Simulation summary

SrScCuTe₃ (strontium scandium copper telluride) (Cmcm), in the unit cell of BaScCuTe₃ by hybrid DFT (HSE06) → theoretical band gap 1.07 eV
MgHgO₂ (magnesium mercury oxide) (R-3m), under an applied pressure of 8 GPa by optB88-vdW → theoretical band gap 1.73 eV
zinc-blende CdS (F-43m), +2.25% shear deformation between [001] and [110] by SCAN0 → theoretical band gap 2.94 eV; vs observed: unstrained CdS (sphalerite, F-43m): band gap 2.4 eV
AgH₃NBr (P2₁/m) by PBEsol+D3 → theoretical band gap 2.31 eV
Pb₃SnSe₄ (lead tin selenide) (C2/m) by hybrid DFT (HSE06) → theoretical band gap 0.55 eV
intermetallic Ba₁₀CaLa (I4/mmm), ε_biax = +2% in the (100) plane, all other strains zero by hybrid DFT (HSE06) → theoretical band gap 0.00 eV
TiZr₂N (titanium zirconium nitride) (Immm) by DFT-LDA → theoretical band gap 0.00 eV
MgHg₃S₄ (magnesium mercury sulfide) (P3m1) by hybrid DFT (HSE06) → theoretical band gap 0.99 eV
SrAg (Pm-3m) by hybrid DFT (HSE06) → theoretical band gap 0.00 eV
intermetallic InGa₄Bi₅ (I-4m2), in the unit cell of InGa₄Sb₅ by DFT (r2SCAN) → theoretical band gap 0.00 eV
Ca₄Te₃O (Pm-3m) by hybrid DFT (HSE06) → theoretical band gap 2.39 eV
HfOI2 (Cm) by HSE06+D3(BJ) → theoretical band gap 1.83 eV
In2Te (R-3m), at 8 GPa by SCAN+rVV10 → theoretical band gap 0.00 eV
intermetallic MgCuPd₂ (P4/mmm) by hybrid DFT (HSE06) → theoretical band gap 0.00 eV
Mo3Nb (Cmcm), on the lattice of Ta3Nb by optB86b-vdW → theoretical band gap 0.00 eV
α-cristobalite GeO₂ (P4₁2₁2), ε_biax = -1.5% in the (100) plane, all other strains zero by rev-vdW-DF2 → theoretical band gap 3.07 eV; vs observed: unstrained GeO2 (rutile, P42/mnm): band gap 4.68 eV (10 K, optical absorption)
CaZn₃S₂Se₂ (Amm2) by hybrid DFT (HSE06) → theoretical band gap 2.20 eV
intermetallic ZrVSn (P4/nmm), in the unit cell of ZrTiSn by DFT (r2SCAN) → theoretical band gap 0.00 eV
SrAgIn (Imm2), -1.5% biaxial strain in the (001) plane by DFT-LDA → theoretical band gap 0.00 eV
Nb3Ru4Cu (I4/mmm), -3.6% biaxial strain in the (001) plane by DFT-LDA → theoretical band gap 0.00 eV
Pb₂GeSi₇ (Imm2), in the unit cell of Sn₂GeSi₇ by DFT (PBEsol) → theoretical band gap 0.00 eV
CsInCl₂ (cesium indium chloride) (R-3m) by M06-SX → theoretical band gap 3.59 eV
RbSc₂Cl₇ (rubidium scandium chloride) (Cmmm), (001) biaxial strain, ε = +3% by hybrid DFT (HSE06) → theoretical band gap 3.85 eV
Y₂AlN₃ (yttrium aluminum nitride) (Immm) by hybrid DFT (HSE06) → theoretical band gap 1.63 eV
Fr₄ZnP₂ (francium zinc phosphide) (R-3m) by DSH → theoretical band gap 1.47 eV
Ca2Co3Au (R-3m) by HISS → theoretical band gap 0.00 eV
TaGe₂ (tantalum germanide) (Fddd) by LAK → theoretical band gap 0.00 eV; vs observed: TaGe2 (phase not stated): band gap 0 eV (metallic, no gap)
GaAl₂BP₄ (P3m1), ε_biax = +1.5% in the (0001) plane, all other strains zero by DD-r2SCANH → theoretical band gap 1.46 eV
BeHgZn₂S₄ (beryllium mercury zinc sulfide) (R3m), -1.5% uniaxial deformation along [1-100] by DFT (r2SCAN) → theoretical band gap 1.36 eV
NbPd2Cu (P4/mmm) by hybrid DFT (HSE06) → theoretical band gap 0.00 eV
Sc₂InN₃ (scandium indium nitride) (P-3m1) by hybrid DFT (HSE06) → theoretical band gap 2.10 eV
Sn₃Ge₂S₁₀ (P-3m1), (0001) biaxial strain, ε = -2.4% by DSH → theoretical band gap 1.71 eV